Simulation summary

| Crystal | Space group | System | Theory | Remark | Result | measured |
|---|---|---|---|---|---|---|
| Hf5S3Se5Te2 | P3m1 | +4.5% biaxial strain in the (0001) plane, other dimensions held | vdW-DF-C09 | doubtful: the gap is so narrow that the bands may be crossed or inverted | computed minimum direct band gap 0.414 eV | - |
| strontium gold oxide (Sr2AuO4) | #139 | on the lattice of Sr2CuO4 | HISS | without LO-TO splitting | maximum zone-center phonon frequency (no LO-TO splitting) 936 cm^-1 | - |
| rock-salt BaSe | #225 | - | PET-OMAD-S (machine-learned potential) | - | atomic volume 35 A^3/atom | volume 35.94 Å³/atom (diffraction) |
| Ag7Sn intermetallic | #225 | +1.5% biaxial strain in the (111) plane | SevenNet-0 (machine-learned potential) | without LO-TO splitting | maximum zone-center phonon frequency (no LO-TO splitting) 151 cm^-1 | - |